| Compound | Symmetry | Functional | Volume [Å³ per atom] | measured |
|---|---|---|---|---|
| cubic sodium sulfide | - | r2SCAN+rVV10 | 22.7 | volume = 23.39 Å³/atom (diffraction) |
| RbSrSb | P4/nmm | r2SCAN+rVV10 | 45.0 | - |